{"formula": "TiSc₂SrO₆", "sg": "P4/mmm, #123", "xc": "PBEsol", "remark": "doubtful: the gap is so narrow that the bands may be inverted", "electron effective mass m* [m0]": 1.08}
{"formula": "Cu₂Co", "sg": "I4/mmm, #139", "case": "[001]–[100] shear strain: +2.4%", "xc": "MEAM (force field)", "E_strain [meV atom⁻¹]": 1.667, "τ_shear [GPa]": 1.903}
{"formula": "TiMo2S6", "case": "sheet", "xc": "r2SCAN", "average DOS within approximately ±0.2 eV of the Fermi level [states/eV per atom]": 0.198}
{"formula": "PbCs₂O₃", "sg": "Cmc2₁, #36", "case": "at 2 gigapascals", "xc": "PBEsol", "electron effective mass m* [m0]": 0.45}
{"formula": "NbVO₄", "sg": "Pmma, #51", "case": "-3% axial strain in the [010] direction", "xc": "MACE-MPA-0 (machine-learned potential)", "E_strain [meV atom⁻¹]": 7.095, "uniaxial normal stress (compression negative) [GPa]": -3.899}
{"formula": "hexagonal diamond Sn", "sg": "P63/mmc", "measured": "Sn (I41/amd): volume = 27.06 Å³/atom (298 K, diffraction)", "xc": "LAK", "volume [Å³ per atom]": 38.3}
{"formula": "nickel(II) sulfide", "sg": "Fm3̄m, #225", "case": "biaxially strained by +1% in the (001) plane, cell otherwise fixed", "measured": "unstrained NiS (hexagonal NiAs-type, low-temperature phase, P63/mmc): band gap = 0.15 eV (single crystal, optical reflectivity)", "xc": "r2SCAN", "calculated bandgap [eV]": 0.00}
{"formula": "Ta₂Co", "sg": "Fm3̄m, #225", "xc": "PBE", "total magnetic moment per atom [μB/atom]": 0.27}
{"formula": "Mo₃WS₈", "sg": "P6̄m2, #187", "case": "(0001)-plane biaxial strain: -1.6%", "xc": "TPSS", "remark": "doubtful: it includes the strain energy of another functional's geometry", "E_strain [meV atom⁻¹]": -4.159}
{"formula": "Fe₂₁Hf₂C₆", "sg": "Fm3̄m, #225", "xc": "PBE", "maximum site-projected spin moment [μB]": 2.480}
{"formula": "AlCuAgCo", "sg": "I4̄m2, #119", "case": "(001)-plane biaxial strain: +2%", "xc": "PET-OMat-S (machine-learned potential)", "volume [Å³ per atom]": 13.7}
{"formula": "MnCdS₂", "sg": "Cm, #8", "xc": "PBE", "volume [Å³ per atom]": 23.6}
{"formula": "lanthanum yttrium oxide", "sg": "P3m1, #156", "case": "(101̄0)-plane biaxial strain: -1.5%", "xc": "GW (G0W0 from PBE)", "calculated bandgap [eV]": 5.61}
{"formula": "SiSn", "sg": "Pmma, #51", "xc": "LDA", "remark": "without LO-TO splitting", "top zone-centre optical mode [cm⁻¹]": 409}
{"formula": "SnTiSr₂O₆", "sg": "I4/m, #87", "case": "(100)-plane biaxial strain: -3%", "xc": "optB88-vdW", "remark": "doubtful", "harmonic mean of the directional hole effective masses [m0]": 1.684}
{"formula": "GeBi2Sb2Te7", "sg": "P3m1", "case": "+3% biaxial strain in the (0001) plane", "xc": "LDA", "volume [Å³ per atom]": 31.1}